Ta₃W₂Al₃B (#193)
functional: GGA-PBE
calculated band gap: 0.00 eV

CaCu5-type LaCo₅
functional: PET-OMat, harmonic (on a structure that the potential relaxed and DFT didn't)
lowest optical phonon at Γ (negative if imaginary) by a learned potential: 63 cm⁻¹
highest phonon at Γ without the LO shift by a learned potential: 237 cm⁻¹
lowest phonon among the waves that double the cell (negative if imaginary) by a learned potential: -65 cm⁻¹
most imaginary phonon (negative, or 0 if there is none) by a learned potential: -65 cm⁻¹
top of the phonon spectrum by a learned potential: 267 cm⁻¹

Ba₂H₃PO₄(HPO₃)₂ (#1)
functional: HSE
calculated band gap: 7.32 eV

Cs₃MnCl₅ (#140)
functional: GGA-PBE
calculated least direct gap: 2.94 eV

TaPd₆In (#123)
functional: r²SCAN
bulk modulus: 187 GPa

Tm₃Sc₃S₈ (#166)
functional: GGA-PBE
density: 5.05 g/cm³
energy above competing phases: 98 meV/atom
states at Fermi level: 0.23 per eV per atom

CeIrAl (#62)
functional: r²SCAN
energy of formation: -0.93 eV per atom

AgMnF₄ (#2)
functional: r2SCAN+rVV10
energy of formation: -2.30 eV per atom

LiNdO₂ (#63)
functional: r²SCAN
remark: 4f moments left out
net moment: 0.00 μB per atom

Hf₂Ni (#140)
functional: r²SCAN
bulk modulus: 139 GPa

SrCeN₂ (#129)
functional: r²SCAN
volume: 17.4 Å³ per atom
measured: SrCeN2 (R-3m): volume 17.00 Å³/atom (diffraction)

EuB2O3F2 (Pmn21)
functional: r2SCAN+U, with Eu²⁺ and U = 5 eV
position of the lowest empty 4f level by r2SCAN+U: 12.6 eV
position of the highest filled 4f level by r2SCAN+U: 1.8 eV

LaTh2PS4 (Pna21)
functional: r2SCAN+rVV10
net moment: 0.00 μB per atom

AcPtAl (#198)
functional: r²SCAN
density: 9.68 g/cm³
energy above competing phases: -47 meV/atom
cohesive energy: 5.38 eV/atom
states at Fermi level: 0.33 per eV per atom

Li₂MgS₂ (#137)
functional: r²SCAN
density: 1.85 g/cm³
cohesive energy: 3.67 eV/atom

LiMnF₄ (#14)
functional: HSE06+D3
net moment: 0.00 μB per atom

LaTaO₄ (lanthanum tantalate) (#36)
functional: r²SCAN
energy given off on taking up solid Si: 0.78 eV per Si atom
mass that the first step takes up as Si: 9.8 %

Sr₂Si₅ (#38)
functional: r²SCAN
energy of formation: -0.19 eV per atom

Si2P2S (Cmc21)
functional: HSEsol
energy of formation: -0.30 eV per atom

NbOs₃B₂ (#191)
functional: r²SCAN
density: 15.18 g/cm³
energy above competing phases: 222 meV/atom
cohesive energy: 7.36 eV/atom
states at Fermi level: 0.55 per eV per atom

cubic double perovskite Sr₂MnTeO₆
functional: GGA-PBE
magnetisation μ0M in PBE: 0.00 T

NdCuPdO₄ (#15)
functional: GGA-PBE
remark: 4f moments left out
net moment: 0.00 μB per atom

LiAuF₆ (lithium hexafluoroaurate) (#148)
functional: r²SCAN
energy to give off F2: 1.59 eV per molecule
mass that the first step gives off as F2: 12.0 %

Fe₃CoSi₄ (#146)
functional: r²SCAN
bulk modulus: 224 GPa